First-principles data

[HSE06@PBE] SnPtS₂Se₂ (P3m1), Pt(S)× defect (next to 3 Sn), 24-site supercell: calculated largest eigenvalue gap in the neighborhood of the Fermi level = 1.238 eV, calculated highest occupied to lowest unoccupied eigenvalue gap = 1.238 eV
[DFT-LDA] Ta2O5 (Cmmm), N substituting for O (site 1 of 3), 5% N: calculated largest eigenvalue gap in the neighborhood of the Fermi level = 1.116 eV, calculated highest occupied to lowest unoccupied eigenvalue gap = 0.375 eV; vs lab value: undoped Ta2O5 (phase not stated): band gap 4.0 eV (approximate)
[HSE06+D3(BJ)-ATM] InCu7O4 (C2/m), neutral In-on-Cu antisite (site 3 of 4), 24-atom cell: calculated largest eigenvalue gap in the neighborhood of the Fermi level = 0.688 eV, calculated highest occupied to lowest unoccupied eigenvalue gap = 0.688 eV
[HSEsol] HfTiZr₂O₈ (I4̄2m), Nb(Hf) defect, sublattice concentration 1/5: calculated largest eigenvalue gap in the neighborhood of the Fermi level = 2.780 eV, calculated highest occupied to lowest unoccupied eigenvalue gap = 2.284 eV, net magnetic moment of the simulation cell (spin only) = 1 Bohr magnetons, largest local magnetic moment (spin contribution) = 0.546 Bohr magnetons
[PW91] wurtzite zinc monoxide (P6₃mc), V(Zn)× defect, 36-site supercell: calculated largest eigenvalue gap in the neighborhood of the Fermi level = 1.088 eV, calculated highest occupied to lowest unoccupied eigenvalue gap = 0.000 eV; vs lab value: undoped ZnO (P63mc): band gap 3.37 eV (powder, 10 K, photoluminescence)
[DFT (PBEsol)] GaAl2P3 (Imm2), Si substituting for Ga, under -2% of biaxial strain in the (100) plane ({110} on the underlying cubic axes), 1 in 5: calculated largest eigenvalue gap in the neighborhood of the Fermi level = 1.135 eV, calculated highest occupied to lowest unoccupied eigenvalue gap = 0.000 eV
[HSE06@PBE] Mo₂SeTe₃ (P3m1): calculated largest eigenvalue gap in the neighborhood of the Fermi level = 1.018 eV, calculated highest occupied to lowest unoccupied eigenvalue gap = 1.018 eV
[DFT (PBEsol)] InGa₂Al₂N₅ (Cm), C(N) defect (site 5 of 5), 10% C-doped (remark: doubtful: the moment doesn't fit the electron count, so bands are partly filled on this k-mesh): calculated largest eigenvalue gap in the neighborhood of the Fermi level = 1.306 eV, calculated highest occupied to lowest unoccupied eigenvalue gap = 0.000 eV
[RPBE] MgCdZn₄O₆ (Cm), Oᵢ× defect, 24-site supercell: calculated largest eigenvalue gap in the neighborhood of the Fermi level = 1.014 eV, calculated highest occupied to lowest unoccupied eigenvalue gap = 1.014 eV
[GFN1-xTB (tight binding)] Mo₄S₇Se (P3m1), Hᵢ× defect, 48-site supercell: calculated largest eigenvalue gap in the neighborhood of the Fermi level = 0.609 eV, calculated highest occupied to lowest unoccupied eigenvalue gap = 0.000 eV
[DFT (PBEsol)] titanium(IV) oxide (TiO₂) (Imma), (100) biaxial strain, ε∥ = +3%: calculated largest eigenvalue gap in the neighborhood of the Fermi level = 2.210 eV, calculated highest occupied to lowest unoccupied eigenvalue gap = 2.210 eV; vs lab value: unstrained TiO2 (anatase, I41/amd): band gap 3.2 eV
[r2SCAN meta-GGA] boron subphosphide (B₆P) (R3̄m), Pb(P) defect, sublattice concentration 1/4: calculated largest eigenvalue gap in the neighborhood of the Fermi level = 1.673 eV, calculated highest occupied to lowest unoccupied eigenvalue gap = 0.000 eV; vs lab value: undoped B6P (R-3m): band gap 3.35 eV
[PBEsol+D3(BJ)] alpha-Si3N4 (P31c): calculated largest eigenvalue gap in the neighborhood of the Fermi level = 4.593 eV, calculated highest occupied to lowest unoccupied eigenvalue gap = 4.593 eV; vs lab value: optical gap 5.6 eV (powder, diffuse reflectance edge)
[DFT (PBE)] Sc₂InN₃ (P3̄m1), V(N)× defect (next to 6 Sc), biaxially strained by +3% in the (0001) plane ({111} in cubic notation), cell of 24 atoms (remark: doubtful): calculated largest eigenvalue gap in the neighborhood of the Fermi level = 0.523 eV
[B3LYP] AsPS₃ (P2₁/c), P(S)× defect (site 2 of 3), 40-site supercell (remark: doubtful): calculated largest eigenvalue gap in the neighborhood of the Fermi level = 1.589 eV
[HSE03] Rb3CsCl3I (Pm-3m): calculated largest eigenvalue gap in the neighborhood of the Fermi level = 5.215 eV, calculated highest occupied to lowest unoccupied eigenvalue gap = 5.215 eV
[DFT (PBE)] W₂Mo₂Se₇Te (P3m1), Teᵢ× defect, 36-site supercell: calculated largest eigenvalue gap in the neighborhood of the Fermi level = 0.304 eV, calculated highest occupied to lowest unoccupied eigenvalue gap = 0.304 eV
[DFT-LDA] Cd₅HgS₆ (Pm), V(S)× defect (site 4 of 6), 24-site supercell: calculated largest eigenvalue gap in the neighborhood of the Fermi level = 1.182 eV, calculated highest occupied to lowest unoccupied eigenvalue gap = 1.182 eV
[HSE06@PBE] rock-salt lead monotelluride (Fm3̄m), V(Te)× defect, 32-site supercell: calculated largest eigenvalue gap in the neighborhood of the Fermi level = 0.351 eV, calculated highest occupied to lowest unoccupied eigenvalue gap = 0.351 eV; vs lab value: undoped PbTe (rock salt, Fm-3m): band gap 0.32 eV (300 K)
[r2SCAN meta-GGA] InGaAlP₃ (Cm), V(P)× defect (next to 1 Al, 2 Ga and 1 In), (100) biaxial strain ε = +1.6% (indexed on the ordered crystal's axes), 36 atoms per cell (remark: doubtful: the moment doesn't fit the electron count, so bands are partly filled on this k-mesh): calculated largest eigenvalue gap in the neighborhood of the Fermi level = 0.928 eV, calculated highest occupied to lowest unoccupied eigenvalue gap = 0.000 eV
[DFT (PBEsol)] SiGe (R3m), Al(Si) defect (next to 1 Ge and 3 Si), biaxial ε∥ = +0.5% in (0001) ({111} in cubic indices), 1/16 substitution: calculated largest eigenvalue gap in the neighborhood of the Fermi level = 0.297 eV, calculated highest occupied to lowest unoccupied eigenvalue gap = 0.000 eV; vs lab value: Si0.5Ge0.5 (alloy, amorphous): optical gap 1.45 eV (film, hydrogenated a-Si,Ge:H, about 50 at.% Ge, glow discharge, Tauc plot)
[DFT (PBE)] CaMg5Te6 (Cm), Ga substituting for Mg (site 5 of 5), 10% Ga: calculated largest eigenvalue gap in the neighborhood of the Fermi level = 1.119 eV, calculated highest occupied to lowest unoccupied eigenvalue gap = 0.000 eV
[HSE06 hybrid DFT] WMoSe₂Te₂ (P6̄m2) (remark: doubtful: the step to a band edge, which was taken from another method's bands, may not hold here): calculated largest eigenvalue gap in the neighborhood of the Fermi level = 0.767 eV, calculated highest occupied to lowest unoccupied eigenvalue gap = 0.767 eV
[HSE06 hybrid DFT] zinc-blende carborundum: calculated largest eigenvalue gap in the neighborhood of the Fermi level = 2.254 eV, calculated highest occupied to lowest unoccupied eigenvalue gap = 2.254 eV; vs lab value: band gap 2.3 eV (β, sphalerite, 298 K)